First-principles data

## (110) tetragonal Pr$_{3}$Si$_{6}$N$_{11}$ surface (P4bm)
band alignment in G0W0 (on r2SCAN's bands) results
remark: 4f levels left out
ionization energy (G0W0): 4.57 eV
EA (G0W0): -0.13 eV

## (10-10) wurtzite gallium mononitride surface (P6$_{3}$mc), atoms: as cut, against: CdTe
band alignment in G0W0 (on r2SCAN's bands) results
ionization energy (G0W0): 6.86 eV
EA (G0W0): 3.35 eV
G0W0 conduction band offset relative to CdTe: 1.14 eV
G0W0 hole injection barrier from CdTe: 0.57 eV
minimum carrier injection barrier from CdTe in G0W0: 0.57 eV
experiment: electron affinity 4.06 eV ((10-10) face, scanning tunnelling spectroscopy in vacuum); GaN (P63mc): ionisation energy 7.5 eV (p-type; sum of electron affinity and band gap)

## K2SnTe3 (Cmce), (001) surface
band alignment in G0W0 (on r2SCAN's bands) results
remark: about 0.4 eV less on a face of like energy
ionization energy (G0W0): 6.35 eV
E$_{vac}$ − E$_{CBM}$ (G0W0, most stable face): 4.40 eV

## tetragonal RbAlF$_{4}$ (rubidium tetrafluoroaluminate) (P4/mbm), (110) slab
band alignment in G0W0 (on r2SCAN's bands) results
ionization energy (G0W0): 10.78 eV
EA (G0W0): -1.64 eV